Calculated properties

PBEsol run on molybdenum phosphide (MoP) (P63/mmc, No. 194) finished: density of states within about 0.2 eV of the Fermi energy = 0.427 states/eV per atom, ⟨vF⟩ = 6.031 10⁵ m/s
PBE+D3(BJ) run on sodium telluride (Na2Te), thin (110)-oriented layer, roughly 8 Å in thickness, outermost Na sites occupied by Li finished: electron affinity χ = 2.9 eV
r2SCAN run on C14 ZrOs2, point defect Hf_Zr, substitution level 1/12 finished: cell length a = 5.197 Å, c lattice constant = 8.577 Å, average of the 16 shortest interatomic distances from the doping site = 3.083 Å, atomic volume change ΔΩ/Ω0 = -0.107 %
r2SCAN run on Pt5PdSi3 (C2, No. 5), point defect Au_Pd, substitution level 1/4 finished: density of states within about 0.4 eV of the Fermi energy = 0.260 states/eV per atom
PBE run on (11-20)-oriented InScO3 surface (R3c, No. 161), 8.2 Å thick finished: surface formation energy = 1.2 J/m2
PBEsol run on wurtzite GaSb (P63mc), (11-20) surface, 12.9 Å film finished: E_vac − E_VBM = 4.6 eV; vs expt.: GaSb (F-43m): ionisation energy = 4.76 eV
LDA run on Sb2SSeI2 (Pmn21, No. 31), neutral point defect V_Sb (5-fold site), 24-atom supercell finished: net μ_spin per cell = 0.998 Bohr magnetons, largest local magnetic moment (spin contribution) = 0.332 Bohr magnetons
rSCAN run on Sr2HfSnO6 (I4/m) finished: heat of formation = -3.2 eV atom⁻¹
PBE run on MnFe3Co4B4 (Amm2) finished: density of states within about 0.4 eV of the Fermi energy = 0.853 states/eV per atom, spin polarization near the Fermi level = -19.53 %, largest local magnetic moment (spin contribution) = 1.805 Bohr magnetons
PBE+D4 run on MgCd2Zn3O6 (C2, No. 5) (remark: doubtful: it includes the strain energy of another functional's geometry) finished: heat of formation = -1.5 eV atom⁻¹
r2SCAN+SOC run on WMo2TaN4 (P-6m2, No. 187) finished: density of states within about 0.4 eV of the Fermi energy = 0.322 states/eV per atom
PBEsol run on YMnSi (P4/nmm, No. 129) finished: heat of formation = -0.6 eV atom⁻¹
PET-MAD-S 1.6 (machine-learned potential) run on Ti3PtSi4 (Pm, No. 6) finished: bulk elastic modulus = 124 GPa
PBE run on hafnium oxide (HfO2) (Pca21, No. 29), neutral point defect V_Hf, 24-site supercell, μ_O at the O-rich limit (remark: doubtful: it includes the strain energy of another functional's geometry) finished: energy of formation = 5.0 eV
PBE run on Ga5N2P2As (R3m, No. 160) finished: density of states within about 0.2 eV of the Fermi energy = 0.060 states/eV per atom
PBE run on kotulskite (palladium monotelluride) (P63/mmc, No. 194) finished: volume = 22 Å³ per atom; vs expt.: volume = 21.17 Å³/atom (diffraction)